Simulation summary

Q: What does WC give for V_Ga[0] (6-fold site) in AlGaO3 in Cm (30-atom cell, from the pure elements) (remark: doubtful: it includes the strain energy of another functional's geometry)?
A: The E_form is 9.6 eV.

Q: What does PBE+D3(BJ) give for the (001) surface of α-cristobalite SiO2 in P41212 (5.3 Å film)?
A: The calculated smallest direct gap is 3.482 eV.
When bulk SiO2 (P42/mnm) is measured, the optical gap is 8.75 eV (single crystal, 290 K, optical absorption threshold).

Task: estimate the DFT-PBEsol result for the (001) surface of monoclinic ZrO2 in P21/c (7.8 Å film).
Answer: IP 7.2 eV

Task: estimate the DFT-PBE result for the (110) surface of chalcopyrite InGaP2 in I-42d (8.0 Å film).
Answer: E_vac − E_CBM 4.0 eV

Q: What does MACE-MPA-0 (machine-learned potential) give for V_B[0] in MnB2 (manganese diboride) in P6/mmm (24-atom cell, B-rich)?
A: The E_form is 0.1 eV.

Q: What does hybrid DFT (HSE06) give for the (11-20) surface of InGaSb2 in P3m1 (8.9 Å film)?
A: The E_vac − E_CBM is 3.6 eV.

Q: What does DFT (LDA) give for In substituting for W in 3R-WS2 in R3m (1 in 16) (remark: doubtful)?
A: The M_tot per cell is 0.036 Bohr magnetons and the largest local spin magnetic moment μ_spin is 0.003 Bohr magnetons.

Q: What does HSE06@PBE give for an atomically thin sheet of MoS2Se2W in Pm (1 layer) (remark: doubtful)?
A: The IP is 6.0 eV.

Q: What does DFT-PBE give for a (0001)-oriented film of Co2Fe3 (about 8 Å thick ({111} on the underlying cubic axes), with Pt for the outermost Co)?
A: The density of states within about 0.2 eV of the Fermi energy is 0.855 states/eV per atom, the near-EF spin polarization is -63.17 % and the largest local spin magnetic moment μ_spin is 2.873 Bohr magnetons.

Q: What does DFT-PBE give for the (10-10) face of AlAu2Mg in P6_3/mmc (7.6 Å film)?
A: The surface formation energy is 1.2 J/m^2.

Q: What does DFT-PBE give for the (11-20) face of Al3CuPt in P3m1 (4.2 Å film)?
A: The surface formation energy is 1.2 J/m^2.

Task: estimate the DFT-PBEsol result for ordered In0.5Ga0.5As in P3m1.
Answer: ΔHf -0.2 eV/atom